Simulation summary

Q: What does r2SCAN+D3(BJ) give for the (10-10) surface of YRh2Sn (P63/mmc) (11.5 Å film)?
A: The calculated energy band gap is 0.00 eV.

Q: What does DD-RSH-CAM give for chalcopyrite MgSiAs2 (I-42d)?
A: The calculated widest DOS gap near the Fermi level EF is 1.925 eV and the calculated occupied-unoccupied gap is 1.925 eV.
Experiment gives it an optical gap of 1.83 eV (at an unstated temperature).

Task: estimate the HSE06 hybrid DFT result for Ta substituting for Cr in K2MgH4Cr2O10 (P-1, #2) (1/6 substitution).
Answer: calculated widest DOS gap near the Fermi level EF 2.415 eV, calculated occupied-unoccupied gap 2.037 eV, net spin magnetization integrated over the cell 1 Bohr magnetons and highest spin magnetic moment among all atomic sites 0.820 Bohr magnetons

Q: What does r2SCAN meta-GGA give for ZrNbVN (P4mm)?
A: The cell length a is 3.263 Å, the c is 10.69 Å, the density is 7.268 g/cm3, the average nearest-neighbor distance ⟨dNN⟩ is 2.261 Å and the mean nearest-neighbor distance dNN(V) is 2.333 Å.

Q: What does DFT (PBEsol) give for the neutral Ir vacancy (4-fold site) in PdIr3Ca2Ge4 (P-4m2, #115) (30 atoms per supercell, pure elements as reference)?
A: The formation energy E_f is 1.33 eV.

Q: What does r2SCAN+D3(BJ)+SOC give for the (001) facet of Mo6Ta5Zr (Immm, #71) (slab thickness = 6.8 Å)?
A: The DOS near EF (about ±0.2 eV) is 1.015 states/eV per atom.

Q: What does r2SCAN meta-GGA give for MgCuAgI4 (I-4)?
A: The average electron effective mass is 0.26 m₀.

Q: What does SOGGA give for Cd substituting for Si in hexagonal C40 TiSi2 (16.7% Cd doping)?
A: The DOS near EF (about ±0.4 eV) is 0.666 states/eV per atom.

Task: estimate the HSE06 hybrid DFT result for ZnIrTaMg (F-43m, #216).
Answer: calculated direct gap Eg,dir 1.275 eV

Task: estimate the DFT-LDA result for Br substituting for S (next to 2 Cd and 2 Zn) in Zn3CdMg2S6 (Cm, #8) (1/12 substitution) (remark: doubtful: it includes the strain energy of another functional's geometry).
Answer: substitutional energy 1.62 eV

Task: estimate the evGW0@r2SCAN result for a neutral Rh-on-Cd antisite in Rh2CdO4 (Fd-3m, #227) (cell size N_atoms = 28).
Answer: calculated widest DOS gap near the Fermi level EF 1.361 eV and calculated occupied-unoccupied gap 1.361 eV

Q: What does DFT-LDA give for Na2RbP (Pmmn, #59) (remark: doubtful: it includes the strain energy of another functional's geometry)?
A: The E_f is -0.32 eV per atom.

Task: estimate the r2SCAN+rVV10 result for the (11-20) facet of Sn3Ge4C (P3m1, #156) (slab thickness = 10.1 Å).
Answer: DOS near EF (about ±0.2 eV) 0.265 states/eV per atom

Q: What does HISS give for the (001) facet of Tl2MgCl4 (C2/m, #12) (slab thickness = 15.1 Å) (remark: doubtful: it includes the strain energy of another functional's geometry)?
A: The surface energy per unit area is 0.08 J/m².

Q: What does DFT (PBEsol) give for the (100) facet of C11b MoGe2 (slab thickness = 9.9 Å)?
A: The surface energy per unit area is 2.21 J/m².

Q: What does PET-OMat-S (machine-learned potential) give for the (100) facet of WNbTaSi6 (Fmm2, #42) (slab thickness = 9.2 Å)?
A: The surface energy per unit area is 1.87 J/m².

Task: estimate the r2SCAN+rVV10 result for WCuBa2O6 (I4/mmm, #139).
Answer: highest spin magnetic moment among all atomic sites 0.714 Bohr magnetons

Task: estimate the r2SCAN0 result for Hg substituting for Cd (next to 3 S and 1 Te) in Zn4Cd2S3Te3 (P3m1, #156) (1/8 substitution).
Answer: calculated widest DOS gap near the Fermi level EF 1.643 eV and calculated occupied-unoccupied gap 1.643 eV

Task: estimate the DFT (PBEsol) result for Co substituting for Pd in PtPdCaGe2 (I-4m2, #119) (1/5 substitution).
Answer: substitutional energy 0.68 eV

Task: estimate the r2SCAN meta-GGA result for SrRu2O6 (P-31m).
Answer: volume 13.7 Å³/atom

Task: estimate the PET-OMAD-S (machine-learned potential) result for Sc8C2N3 (C2/m, #12).
Answer: GH 69.39 GPa, VRH-averaged elastic modulus E 171.9 GPa, polycrystalline Poisson's ratio ν (Hill average) 0.239, longitudinal sound velocity vl (polycrystalline) 7.387 km/s, S-wave velocity of the polycrystalline material 4.329 km/s and Debye temperature (elastic) 583.5 K

Q: What does r2SCAN+D3(BJ) give for a 2D sheet of ordered Sb2Se0.5Te2.5 (P2/m, #10) (layer count 1)?
A: The E_f is -0.10 eV per atom.

Task: estimate the SCAN result for a 2D sheet of HfSe2 (R-3m, #166) (layer count 1).
Answer: calculated energy band gap 0.90 eV
As measured, bulk HfSe2 (P-3m1) has a band gap of 1.1 eV.

Q: What does DFT (PBEsol) give for the (100) facet of Ba2CdAsBi (Cmc2_1, #36) (slab thickness = 9.4 Å)?
A: The calculated direct gap Eg,dir is 0.319 eV.